Calculated properties

PET-OMat-S (machine-learned potential) predicts that CaCu5-type Ni5La ((11-20) plane strained biaxially by -1.5%) has a total energy per atom referenced to zero strain of 4.436 meV atom⁻¹ and an average in-plane normal stress (+ tensile, − compressive) of -3.389 GPa.
EAM (force field) gives TiTaW2 [P-3m1] (-1% uniaxial strain along [11-20]) an atomic volume of 16.7 Å^3/atom.
GFN1-xTB (tight binding) gives ordered Sn0.2Si0.8C [R3m, no. 160] (uniaxial [0001] strain of +1.6%, laterally clamped) an effective mass of electrons of 0.63 m0.
Measurements on ScB12 (Fm-3m) find a density of 2.836 g/cm³ (cubic, X-ray density) and a = 7.422 Å (UB12 type, X-ray powder diffraction). PBEsol predicts that cubic ScB12 has a mass density of 2.893 g/cm^3, an average nearest-neighbour interatomic distance of 1.766 Å, a unit-cell parameter a of 7.375 Å and an average distance from the Sc site to its 24 nearest neighbors of 2.740 Å.
MACE-MPA-0 (machine-learned potential) predicts that Sc3BTl [Pm-3m, no. 221] has a bulk modulus K of 61 GPa.
PBEsol gives HfOS [P213, no. 198] ((001) plane strained biaxially by -0.75%) a mass density of 8.499 g/cm^3, an average nearest-neighbour interatomic distance of 2.219 Å, a smallest first-neighbour distance of hafnium of 2.048 Å, a first-shell Hf bond distance (max.) of 2.054 Å and a strain along the (001) plane normal of 0.753 %.
r2SCAN predicts that the rhenium molybdenum oxide ReMoO6 [P21/m, no. 11] (remark: doubtful: it includes the strain energy of another functional's geometry) has a formation energy of -1.80 eV atom⁻¹.
PBE+U gives Ni5AgF12 [Cmmm] a unit-cell parameter a of 6.697 Å, a length of lattice vector b of 6.726 Å and a cell length c of 9.638 Å.
TPSS gives ordered Ga0.5In0.25Al0.25P [P3m1, no. 156] (P3m1 configuration, 10% heteroatomic pairs) (remark: doubtful: it includes the strain energy of another functional's geometry) a relative energy taking the P3m1 atomic ordering with 40% unlike-species pairs as zero of -1.195 meV atom⁻¹.
In experiments on unstrained LiCoF4 (P21/c), the volume is 10.61 Å³/atom (diffraction). PBE predicts that LiCoF4 [P21/c] (+1% uniaxial strain along [100]) (remark: not the ground state) has an atomic volume of 11.3 Å^3/atom.
HSE06@PBE predicts that YBO3 [Pm-3m, no. 221] has a calculated minimum direct band gap of 5.497 eV.
RPBE predicts that rhombohedral B13C2 has a formation energy of -0.10 eV atom⁻¹.
PET-MAD-S 1.6 (machine-learned potential) predicts that AlNi [R-3m] (+3% biaxial strain in the (0001) plane) has a total energy per atom referenced to zero strain of 14.81 meV atom⁻¹ and an average in-plane normal stress (+ tensile, − compressive) of 5.990 GPa.
GFN1-xTB (tight binding) gives ordered Si0.5Sn0.5 [R-3m, no. 166] ((11-20) plane strained biaxially by -1%) a total energy per atom referenced to zero strain of 1.704 meV atom⁻¹ and an average in-plane normal stress (+ tensile, − compressive) of -0.997 GPa.
MACE-MPA-0 (machine-learned potential) gives HgAl5 [P2/m] a Hill-averaged shear modulus G_H of 10.37 GPa and a Young's modulus (Voigt–Reuss–Hill average) of 29.55 GPa.
PBE predicts that TlAlPt4P3I3 [P3m1, no. 156] (uniaxial strain ∥ [0001]: -4.5%) (remark: doubtful: it relaxed to a cell whose proportions differ from the given one's by over 8%) has a total energy per atom referenced to zero strain of 1.707 meV atom⁻¹ and a tension-positive uniaxial stress of -0.733 GPa.
r2SCAN+rVV10 predicts that ordered Cd0.5Hg0.5S0.5Te0.5 [P3m1, no. 156] ((0001) plane strained biaxially by -1%) has an atomic volume of 29.7 Å^3/atom.
SevenNet-0 (machine-learned potential) predicts that BiInO2S [I4mm] (remark: without LO-TO splitting) has a maximum zone-center phonon frequency (no LO-TO splitting) of 517 cm^-1.
PBE predicts that SnCSi [Cm, no. 8] has a calculated bandgap energy of 0.00 eV.
PBEsol predicts that B2 RuAl [Pm-3m] (+2% uniaxial strain along [111], other dimensions held) has a density of states N(E) averaged over approximately E_F ± 0.2 eV of 0.832 states/eV per atom and a mean Fermi velocity ⟨v_F⟩ of 5.349 10⁵ m/s.
PBE gives antifluorite Mg2Ge [Fm-3m, no. 225] (under 1 GPa) an atomic volume of 21.6 Å^3/atom.
PBE predicts that AlInBN3 [P3m1, no. 156] has a calculated bandgap energy of 0.86 eV.
rigid-ion Morse (force field) predicts that the iron oxide Fe2O3 [R-3c, no. 167] (uniaxial [11-20] strain of +2%, laterally clamped) has a total energy per atom referenced to zero strain of 4.474 meV atom⁻¹ and a tension-positive uniaxial stress of 7.451 GPa.
PET-OMat-S (machine-learned potential) gives InAl5Sb6 [C222] (+2.4% uniaxial strain along [100]) an atomic volume of 31.4 Å^3/atom.
PBEsol predicts that HfTeF2 [P4/mmm, no. 123] has a bulk modulus K of 89 GPa.
HSE06@PBE gives AsF5 [I4/m, no. 87] (under 2 GPa) a calculated minimum direct band gap of 6.235 eV.
rev-vdW-DF2 predicts that NbMo3S7Se [Pm] has a formation energy of -1.03 eV atom⁻¹.
MACE-MPA-0 (machine-learned potential) predicts that the yttrium gallium aluminum nitride YGaAl4N6 [Cm, no. 8] has an atomic volume of 12.0 Å^3/atom.
MACE-MPA-0 (machine-learned potential) gives AgCrO2 [C2/m] (-3% biaxial strain in the (100) plane) (remark: doubtful) a total energy per atom referenced to zero strain of 18.90 meV atom⁻¹ and an average in-plane normal stress (+ tensile, − compressive) of -7.758 GPa.
PBEsol gives BaClI [F-43m, no. 216] a frequency of the lowest Γ-point optical mode (negative values denote imaginary frequencies) of 87.97 cm^-1.
HSE06@PBE predicts that the lutetium indium gallium oxide LuIn2GaO6 [R3, no. 146] has a calculated minimum direct band gap of 3.659 eV.
rev-vdW-DF2 gives ordered MoSe0.5Te1.5 [P3m1, no. 156] ((0001) plane strained biaxially by -0.75%) a calculated minimum direct band gap of 0.911 eV.